Q: What does rigid-ion Morse (force field) give for Ruddlesden-Popper strontium orthotitanate (-3% equibiaxial strain in (001), other strain components zero)?
A: The E_strain is 23.19 meV/atom and the average in-plane normal stress (+ tensile, − compressive) is -9.815 GPa.

Q: What does GFN1-xTB (tight binding) give for fluorite-type CoSi2 (space group Fm-3m) (+2% uniaxial strain along [110])?
A: The E_strain is 2.448 meV/atom and the σ (uniaxial, tension positive) is 2.902 GPa.

Q: What does PBEsol give for wurtzite beryllium oxide (at a pressure of 6 GPa)?
A: The mean atomic volume is 6.7 A^3/atom.
In experiments on BeO (P63mc) at ambient pressure, the volume is 6.90 Å³/atom (diffraction).

Task: estimate the PET-OMAD-S (machine-learned potential) result for SrMg₂Sb₂ (space group #164).
Answer: mean atomic volume 29.5 A^3/atom
Experimentally, it has a volume of 29.96 Å³/atom (diffraction).

Task: estimate the PBEsol result for NbC (space group P63/mmc).
Answer: intrinsic resistivity at 300 K 32.5 uOhm cm
In experiments on NbC (Fm-3m), the resistivity is 19 μΩ cm.

Task: estimate the revPBE+D3(BJ) result for zinc-blende silicon carbide (uniaxially strained by -2% along [110]).
Answer: E_strain 6.259 meV/atom and σ (uniaxial, tension positive) -9.930 GPa

Task: estimate the PBEsol result for Nowotny–Juza LiMgAs (at a pressure of 5 GPa) (remark: doubtful).
Answer: κl,avg (300 K) 16.89 W/m·K and orientation-averaged phonon thermal conductivity at 300 K for isotopically pure material 17.14 W/m·K

Task: estimate the r2SCAN result for copper(I) tetraiodomercurate(II) (space group #111).
Answer: calculated density 5.897 g cm⁻³, mean distance to the closest neighbouring atom 2.648 Å, a 6.095 Å, unit cell dimension c 6.332 Å and mean distance between the copper site and the 4 closest atoms 2.615 Å
Experiment gives it a = 6.08, c = 6.135 Å (diffraction). Experiment gives Cu2HgI4 (β, cubic) a density of 6.102 g/cm³.

Q: What does PBEsol give for CuAu-ordered GaAs₀.₅Sb₀.₅ (space group #115)?
A: The elastic stiffness constant C44 is 43.81 GPa, the Poisson's ratio from the Hill-averaged bulk and shear moduli is 0.252, the Vickers hardness (empirical model) is 5.264 GPa, the longitudinal acoustic velocity (polycrystalline average) is 4.389 km/s, the aggregate shear-wave velocity VS is 2.529 km/s and the Debye temperature from elastic wave velocities is 283.6 K.

Task: estimate the MACE-MPA-0 (machine-learned potential) result for Ga (space group Cmce) (at 20 GPa) (remark: doubtful: it relaxed to a cell whose proportions differ from the given one's by over 8%).
Answer: mean atomic volume 16.4 A^3/atom
Measurements on Ga (Cmce) at ambient pressure find a volume of 19.59 Å³/atom (diffraction).

Q: What does r2SCAN give for nickel monoaluminide (space group #166)?
A: The resistivity–mean free path product in the basal plane is 11.14 10⁻¹⁶ Ω m² and the c-axis resistivity–mean free path product is 6.818 10⁻¹⁶ Ω m².

Task: estimate the PBE result for SrAlGeH (space group #156).
Answer: mean atomic volume 19.8 A^3/atom

Task: estimate the PET-MAD-S 1.6 (machine-learned potential) result for GaAl2N2As (space group I-4m2).
Answer: mean atomic volume 14.0 A^3/atom

Q: What does LDA give for KNa₂CuO₂ (space group #107) (at a pressure of 12 GPa)?
A: The mean atomic volume is 13.0 A^3/atom.

Q: What does PBE give for RhPtAl₂ (space group #123) (remark: doubtful: it includes the strain energy of another functional's geometry)?
A: The formation energy from the elements is -0.99 eV/atom.

Q: What does PBEsol give for magnesium diboride (space group #191) (at the lattice parameters of LuB₂) (remark: without LO-TO splitting)?
A: The maximum zone-center phonon frequency (no LO-TO splitting) is 639 cm⁻¹.

Q: What does PBEsol give for ordered Sc₀.₅Al₀.₅N (space group #123) (uniaxially strained by +2.4% along [110])?
A: The me* is 0.22 m_0.

Q: What does PBEsol on HSE06 bands with spin–orbit coupling give for InAlN2 (space group R3m)?
A: The directionally averaged electron mobility at 300 K is 1195 cm² V⁻¹ s⁻¹, the basal-plane electron mobility at 300 K is 1113 cm² V⁻¹ s⁻¹, the electron mobility along the c axis at 300 K is 1360 cm² V⁻¹ s⁻¹, the p-type carrier mobility at 300 K (orientational average) is 49.14 cm² V⁻¹ s⁻¹, the hole mobility in the ab plane at 300 K is 66.93 cm² V⁻¹ s⁻¹ and the μh,c (300 K) is 13.55 cm² V⁻¹ s⁻¹.

Task: estimate the PET-OMat-S (machine-learned potential) result for indium nitride (-0.8% isotropic strain within the (0001) plane).
Answer: mean atomic volume 15.9 A^3/atom
Experiment gives unstrained InN (P63mc) a volume of 15.39 Å³/atom (diffraction).

Q: What does PBEsol give for zinc-blende GaP (space group F-43m) (-0.5% biaxial strain in the (001) plane)?
A: The mean atomic volume is 20.0 A^3/atom.
Experiment gives unstrained GaP (F-43m) a volume of 20.24 Å³/atom (diffraction).

Task: estimate the PET-OMAD-S (machine-learned potential) result for Heusler LiIrGa₂ (remark: without LO-TO splitting).
Answer: maximum zone-center phonon frequency (no LO-TO splitting) 369 cm⁻¹

Q: What does PBEsol give for fluorite calcium fluoride (remark: without LO-TO splitting)?
A: The maximum zone-center phonon frequency (no LO-TO splitting) is 319 cm⁻¹.
In the lab, CaF2 (Fm-3m) shows a highest zone-centre phonon of 320 cm⁻¹ (fluorite, Raman spectroscopy).

Q: What does PBEsol give for MoPt (space group #51)?
A: The density of states within about 0.2 eV of the Fermi energy is 0.734 states/eV per atom, the mean Fermi speed is 3.749 10⁵ m/s, the G_Hill is 157.1 GPa, the Young's modulus (Voigt–Reuss–Hill average) is 402.5 GPa, the Poisson's ratio from the Hill-averaged bulk and shear moduli is 0.281 and the longitudinal acoustic velocity (polycrystalline average) is 5.636 km/s.

Task: estimate the WC result for c-boron nitride.
Answer: calculated direct gap Eg,dir 8.829 eV
Measurements on BN (hexagonal (layered), P63/mmc) find a smallest direct gap of 6.42 eV (film, 300 K, photocurrent excitation spectroscopy).

Q: What does LDA give for ordered Al₀.₅Ga₀.₅P (space group #115)?
A: The mean atomic volume is 19.8 A^3/atom.

Q: What does PBEsol give for B2 PdCu (space group Pm-3m)?
A: The density of states within about 0.2 eV of the Fermi energy is 0.716 states/eV per atom, the mean Fermi speed is 3.686 10⁵ m/s, the G_Hill is 53.34 GPa, the Young's modulus (Voigt–Reuss–Hill average) is 146.0 GPa, the elastic stiffness constant C11 is 208.8 GPa and the elastic stiffness constant C12 is 173.1 GPa.

Task: estimate the PBEsol result for body-centered cubic lithium (at a pressure of 2 GPa).
Answer: elastic stiffness constant C44 11.77 GPa and Poisson's ratio from the Hill-averaged bulk and shear moduli 0.401
Measurements on Li (Im-3m) at ambient pressure find a C44 of 8.8 GPa (300 K). Measurements on Li (bcc, Im-3m) at ambient pressure find a Poisson's ratio of 0.359.

Task: estimate the PBEsol on HSE06 bands with spin–orbit coupling result for YAlN₂ (space group #156).
Answer: directionally averaged electron mobility at 300 K 358.2 cm² V⁻¹ s⁻¹, basal-plane electron mobility at 300 K 402.7 cm² V⁻¹ s⁻¹ and electron mobility along the c axis at 300 K 269.2 cm² V⁻¹ s⁻¹

Task: estimate the WC result for antifluorite lithium selenide.
Answer: me* 0.37 m_0

Task: estimate the PBEsol result for defect chalcopyrite cadmium thiogallate.
Answer: Debye temperature from elastic wave velocities 279.2 K
Experiment gives CdGa2S4 (phase not stated) a Debye temperature of 373 K (80 K, calorimetric, effective value from heat capacity at the stated temperature).

Task: estimate the PET-OMAD-S (machine-learned potential) result for LiAsF6 (space group R-3).
Answer: bulk modulus B0 16 GPa

Q: What does PBEsol give for cadmium selenide (space group #36)?
A: The a is 4.310 Å, the lattice constant b is 7.459 Å, the unit cell dimension c is 7.031 Å, the calculated density is 5.624 g cm⁻³, the mean distance to the closest neighbouring atom is 2.636 Å and the avg. distance from Se to its 4 NNs is 2.638 Å.
Experimentally, CdSe (cadmoselite, P63mc) has a density of 5.6738 g/cm³ (X-ray density).